When Sc2RuAl (space group P4/mmm, tetragonal) is calculated with GGA-PBE, the volume per atom is 18.1 A^3/atom.
When TlAg2PS4 (space group I-42m, tetragonal) is calculated with r2SCAN+rVV10, the volume per atom is 22.2 A^3/atom.
When Mn3Co2Si3 (space group P6_3/mcm, hexagonal) is calculated with r2SCAN+rVV10, the volume per atom is 11.8 A^3/atom.
We ran GGA-PBE on UPd3Be2 (space group P6/mmm) and found that its volume per atom is 15.0 A^3/atom.
When RaRu2O6 (space group P-31m, trigonal) is calculated with r2SCAN meta-GGA, the volume per atom is 15.5 A^3/atom.
We ran r2SCAN+rVV10 on Ba2Mn2SbAs3 (space group Imm2, orthorhombic) and found that its volume per atom is 26.4 A^3/atom.
When Ca2PbCl6 (space group R-3m, rhombohedral) is calculated with r2SCAN+rVV10, the volume per atom is 28.6 A^3/atom.
When Nd2O2Se (space group P-3m1, trigonal) is calculated with GGA-PBE, the volume per atom is 19.8 A^3/atom. Measurements on it find a volume of 19.12 Å³/atom (diffraction).
We ran r2SCAN meta-GGA on SrCaCu (space group R-3m, rhombohedral) and found that its volume per atom is 36.0 A^3/atom.
When Na2Li5F7 (space group P-1, triclinic) is calculated with r2SCAN+rVV10, the volume per atom is 9.6 A^3/atom.
When CsGd2Pt7 (space group R-3m, rhombohedral) is calculated with r2SCAN meta-GGA, the volume per atom is 24.9 A^3/atom.
When MgTa2Rh4Ir4 (space group P4/mmm, tetragonal) is calculated with GGA-PBE, the volume per atom is 15.8 A^3/atom.
We ran r2SCAN+rVV10 on TaI4Br (space group P-1, triclinic) and found that its volume per atom is 37.8 A^3/atom.
We ran r2SCAN meta-GGA on Ba2ZrSnO6 (space group Fm-3m, cubic) and found that its volume per atom is 14.5 A^3/atom.
We ran GGA-PBE on Nb4Ni6Sn5 (space group I-4, tetragonal) and found that its volume per atom is 17.8 A^3/atom.
When CsPtSb (space group P-6m2, hexagonal) is calculated with r2SCAN meta-GGA, the volume per atom is 34.9 A^3/atom.
We ran GGA-PBE on V11Ga2Al3 (space group P-4m2) and found that its volume per atom is 13.9 A^3/atom.
When Yb3Mg3Ga2Ge (space group P-62m, hexagonal) is calculated with r2SCAN meta-GGA, the volume per atom is 22.8 A^3/atom.
When Rb2NaInF6 (space group Fm-3m, cubic) is calculated with PBE0, the volume per atom is 16.7 A^3/atom.
We ran r2SCAN+U on CdCl2-type CoCl2 (space group R-3m) and found that its volume per atom is 22.1 A^3/atom. In experiments on CoCl2 (R-3m), the volume is 21.09 Å³/atom (diffraction).
When TaNiP2 (space group Pnma) is calculated with r2SCAN meta-GGA, the volume per atom is 13.6 A^3/atom.
We ran r2SCAN+rVV10 on K5Pb3As3 (space group Pnma, orthorhombic) and found that its volume per atom is 34.9 A^3/atom.
We ran r2SCAN+rVV10 on NiFeS2 (space group Pccm, orthorhombic) and found that its volume per atom is 16.8 A^3/atom.
When NaYMn2O6 (space group R32, rhombohedral) is calculated with r2SCAN meta-GGA, the volume per atom is 10.0 A^3/atom.
When Ag2Hg3S4 (space group P-1, triclinic) is calculated with r2SCAN+rVV10, the volume per atom is 22.6 A^3/atom.
When Mg2ZnNi3O6 (space group P2/m) is calculated with r2SCAN meta-GGA, the volume per atom is 9.2 A^3/atom.
When MnVSiO5 (space group Cc, monoclinic) is calculated with r2SCAN+U, the volume per atom is 11.5 A^3/atom.
We ran r2SCAN meta-GGA on K2EuTa2O7 (space group I4/mmm, tetragonal) and found that its volume per atom is 14.3 A^3/atom.
When SrAl2Ge2 (space group P-3m1, trigonal) is calculated with r2SCANh, the volume per atom is 23.0 A^3/atom.
When FeTaV2O8 (space group Cmmm, orthorhombic) is calculated with r2SCAN+U, the volume per atom is 10.5 A^3/atom.
We ran r2SCANh on LiBeBN2 (space group Cccm, orthorhombic) and found that its volume per atom is 9.7 A^3/atom.
We ran GGA-PBE on half-Heusler ZrCoAs and found that its volume per atom is 16.6 A^3/atom.